Calculations on RbLiS (P4/nmm) with HSE yield a theoretical band gap of 3.84 eV.
Calculations on Fe4CoSi (P4/mmm) with r²SCAN yield a density of 7.70 g cm⁻³, an E<sub>hull</sub> (compound itself excluded from the hull) of 69 meV/atom, a crystal binding energy relative to isolated atoms of 4.84 eV per atom and a total density of states (TDOS) at E<sub>F</sub> of 0.52 per eV per atom.
With diffusion Monte Carlo on cohesion (with LDA's fixed nodes, against r2SCAN+rVV10), we obtain for SrICl (Pnma, no. 62) a DMC correction to E<sub>coh</sub> of -0.11 eV per atom.
Calculations on Cu13Ga2 (P-1) with r²SCAN yield a compression modulus of 154 GPa.
With r²SCAN, we obtain for magnesium platinum silicide (Mg<sub>2</sub>PtSi) (P6<sub>3</sub>/mmc, no. 194) a −ΔE<sub>rxn</sub> for N<sub>2</sub> uptake of 4.84 eV per molecule and a first-step gravimetric N<sub>2</sub> capacity of 4.7 %.
Calculations on C<sub>7</sub>H<sub>2</sub>N<sub>2</sub>S<sub>2</sub>F<sub>3</sub> (P-1, no. 2) (wavelength: 589) with HSE06 with independent particles yield an electronic contribution to the relative permittivity from HSE06 bands at the independent-particle level of 4.02.
With GW (G₀W₀@r2SCAN), we obtain for lithium zirconium nitride (P-3m1, no. 164) (start: r²SCAN) a theoretical band gap of 2.93 eV.
With r2SCAN+U, we obtain for sodium vanadium oxide (Na<sub>2</sub>VO<sub>3</sub>) (Pnma, no. 62) a G of 38 GPa and a Young modulus of 98 GPa.
With r²SCAN, we obtain for the (1 -1 0) surface of lithium manganese oxide (Li<sub>2</sub>Mn<sub>3</sub>O<sub>7</sub>) (P-1, no. 2) a VBM depth below vacuum of 5.45 eV.
Calculations on lanthanum silver zinc arsenide (LaAgZnAs<sub>2</sub>) (P2<sub>1</sub>/m, no. 11) with r²SCAN yield a heat of formation of -0.85 eV per atom.
With r²SCAN, we obtain for BaSr2(PO4)2 (R-3m) a compression modulus of 91 GPa.
Calculations on manganese titanium oxide (Mn<sub>2</sub>Ti<sub>3</sub>O<sub>8</sub>) (R-3m, no. 166) with HSE yield a HSE06 Young's modulus of 123 GPa, a G of 45.2 GPa and a bulk modulus K at the HSE06 level of 141 GPa.
Calculations on the Cr-Co-Ir compound CrCoIr<sub>2</sub> (Pmm2, no. 25) with r²SCAN (remark: the magnetic order is undecided) yield a maximum atomic magnetic moment μ<sub>max</sub> of 2.24 μ_B, a magnetization of 0.07 T and a spin polarization ratio at the Fermi energy (absolute value) of 40 %.
With r²SCAN, we obtain for the (310) surface of Ti8AlC4 (I4/m) a γ<sub>surf</sub> of 2.21 J/m².
Calculations on lanthanum rhodium boride (La<sub>2</sub>Rh<sub>6</sub>B) (Fm-3m, no. 225) with r²SCAN yield a density of 10.33 g cm⁻³, an E<sub>hull</sub> (compound itself excluded from the hull) of 34 meV/atom, a crystal binding energy relative to isolated atoms of 5.81 eV per atom and a total density of states (TDOS) at E<sub>F</sub> of 0.81 per eV per atom.
Calculations on Lu3Th (P63/mmc) with r²SCAN yield a compression modulus of 48 GPa.
Calculations on barite-type anhydrous calcium sulfate with diffusion Monte Carlo on cohesion (with LDA's fixed nodes, against r2SCAN) yield a DMC correction to E<sub>coh</sub> of -0.09 eV per atom.
With r²SCAN, we obtain for the (1 2 1) surface of Sr-Au-Cd compound SrAu<sub>2</sub>Cd<sub>5</sub> (Immm, no. 71) a γ<sub>surf</sub> of 0.66 J/m².
With r2SCAN+rVV10, we obtain for rubidium hexachlorostannate(IV) (Fm-3m, no. 225) a heat of formation of -1.83 eV per atom. Measurements on it find a formation enthalpy of -1529 kJ/mol (powder, 298 K, solution calorimetry).
With HSE, we obtain for orthorhombic zinc monoarsenide a theoretical direct band gap of 1.39 eV and a bandgap calculated with spin–orbit coupling (SOC) of 0.90 eV. In experiments on ZnAs (Pbca), the band gap is 0.9 eV (diffuse reflectance).
Calculations on the (0 0 1) surface of lanthanum aluminum germanide (La<sub>3</sub>Al<sub>2</sub>Ge<sub>2</sub>) (Immm, no. 71) with r²SCAN yield a workfunction of 2.26 eV.
With G₀W₀@r2SCAN, we obtain for cubic potassium metaaluminate a theoretical lowest direct G₀W₀ quasiparticle gap including SOC of 6.07 eV and a theoretical direct QP gap minus fundamental QP gap (G_0W_0, SOC included) of 0.00 eV.
With r²SCAN, we obtain for Ag2ZnSiTe4 (I-4) a density of 5.69 g cm⁻³, an E<sub>hull</sub> (compound itself excluded from the hull) of -7 meV/atom and a crystal binding energy relative to isolated atoms of 2.85 eV per atom.
With r2SCAN+U, we obtain for copper divanadate (P-1, no. 2) a compression modulus of 82 GPa. In the lab, it shows a bulk modulus of 67 GPa (give or take 8, at room temperature, by x-ray diffraction under pressure, on a single crystal).